DFT results

Compound & Symmetry & Case & measured & Functional & Remark & Result \\
\hline
Hf₂GeSiO₈ & I-4 & +1.2% isotropic strain within the (110) plane & - & PBEsol & doubtful & average electron effective mass 1.16 m₀ \\
Ba₃CdP₂O & P4/mmm & - & - & PBEsol+U & - & harmonic mean of the directional hole effective masses 0.294 m₀ \\
zirconium titanium vanadium silicide Zr₂TiVSi₄ & Pmm2 & pressurized to 12 GPa & - & LDA & - & DOS near EF (about ±0.2 eV) 0.502 states/eV per atom \\
indium gallium aluminum nitride In₂GaAlN₄ & Pm & +3.6% shear deformation between [001] and [010] & - & PET-OMAD-S+D3(BJ) (machine-learned potential) & - & strain-induced change in total energy 3.308 meV per atom; τ 2.339 GPa \\
barium zirconium telluride BaZrTe₆ & Amm2 & +3% isotropic strain within the (001) plane & - & r2SCAN & - & calculated E_gap 0.00 eV \\
scandium magnesium oxide Sc₂MgO₄ & R3m & - & - & PBEsol & - & density 3.499 g/cm3; nearest-neighbor distance averaged over all atoms 2.015 Å; unit cell dimension a 3.383 Å; lattice parameter c 25.60 Å; mean Mg-site bond distance (CN = 4) 1.998 Å \\
CuGaOTe & P3m1 & - & - & PBEsol & - & V/N 18.1 Å³/atom \\
cobalt nickel silicide CoNiSi₄ & P4/mmm & under uniaxial strain of -2.25% in the [100] direction & - & PW91 & - & DOS near EF (about ±0.2 eV) 0.200 states/eV per atom \\
zincblende aluminum monophosphide & F-43m & +0.8% isotropic strain within the (110) plane & - & PBE & - & V/N 21.1 Å³/atom \\
tungsten(IV) telluride & Pnma & - & WTe2 (Pmn21): formation enthalpy -38 kJ/mol (single crystal, 298.15 K, fluorine combustion calorimetry) & rVV10 & - & enthalpy of formation -0.01 eV per atom \\
YPaO4 & I41/amd & +4.5% biaxial strain in the (001) plane & - & LDA & - & calculated minimum vertical band gap 2.580 eV \\
ZrSSe & P3m1 & +2.4% axial strain along [11-20] at fixed cross-section & unstrained ZrSSe (alloy, P-3m1): band gap 1.32 eV (optical absorption) & GW (G₀W₀@PBE) & - & calculated E_gap 1.10 eV \\
Sc-Pd-Al compound Sc₂Pd₃Al₃ & P-4m2 & under biaxial strain of +2.25% in the (001) plane, other dimensions fixed & - & PBE & - & DOS near EF (about ±0.2 eV) 0.772 states/eV per atom \\
magnesium zirconium osmium carbide MgZrOs₂C₄ & P4mm & -1% isotropic strain within the (110) plane & - & CHGNet 0.3.0 (machine-learned potential) & - & strain-induced change in total energy 2.200 meV per atom; average in-plane normal stress (+ tensile, − compressive) -2.982 GPa \\
Ag4PdNiSn2 & Pm & +2% biaxial strain in the (001) plane & - & revTPSS & - & DOS near EF (about ±0.2 eV) 0.396 states/eV per atom \\
potassium sodium chromium oxide KNa₂CrO₃ & P4₂/mnm & - & - & PBE+U & - & magnetic moment 0.00 μB per atom \\
L12 TiZn3 & Pm-3m & - & - & PBEsol & - & elastic constant C44 85.49 GPa; Poisson's ratio (Hill) 0.315; longitudinal sound velocity vl (polycrystalline) 5.044 km/s; vt (polycrystal) 2.622 km/s; Debye temperature derived from elastic moduli 359.6 K \\
ZrNi6Si6 & P6/mmm & +1.5% uniaxial strain along [0001] & - & PET-OMat-S (machine-learned potential) & - & strain-induced change in total energy 2.865 meV per atom; uniaxial stress (+ tensile, − compressive) 5.080 GPa \\
silver subfluoride (Ag₂F) & P-3m1 & - & - & PBEsol & - & DOS near EF (about ±0.2 eV) 0.122 states/eV per atom; G_Hill 29.47 GPa; isotropic Young's modulus in the Voigt–Reuss–Hill (VRH) scheme 81.42 GPa; elastic constant C11 139.7 GPa; elastic constant C12 77.45 GPa; elastic constant C13 101.6 GPa \\
Ga₃AlP₂As₂ & Cm & - & - & PBE+D3(BJ) & - & V/N 21.8 Å³/atom \\
bulk Janus 3R-MoSSe & - & - & MoSSe (P3m1): band gap 1.96 eV (film, 1 layer, 13 K, scanning tunnelling spectroscopy) & PBE+D3(BJ) & - & calculated E_gap 0.66 eV \\
In₆Ga₂Te₇S & Amm2 & - & - & TPSS & - & V/N 30.2 Å³/atom \\
VNbCN & R3m & -2.4% isotropic strain within the (0001) plane & - & MACE-MPA-0 (machine-learned potential) & - & V/N 9.8 Å³/atom \\
hcp aluminium & P6₃/mmc & - & - & LDA & - & DOS near EF (about ±0.2 eV) 0.410 states/eV per atom; mean Fermi velocity ⟨vF⟩ 15.21 10⁵ m/s \\